First-principles data

Crystal & Symmetry & Functional & Volume [Å³/atom] & observed \\
\hline
Cs2Cd3Nb2S9 & P1 & r²SCAN & 29 & - \\
La2Cm4O9 & P31m & r²SCAN & 15 & - \\
BiSeI (bismuth selenoiodide) & P6_3mc & HSE06+D3 & 32 & BiSeI (Pnma): volume = 32.34 Å³/atom (293 K, diffraction) \\
ScVRe & Imma & GGA-PBE & 17 & - \\